Simulation summary

tetragonal AgInTe2 (I-42d)
functional: HSE06@PBE
calculated bandgap energy: 0.85 eV
experiment: band gap = 0.96 eV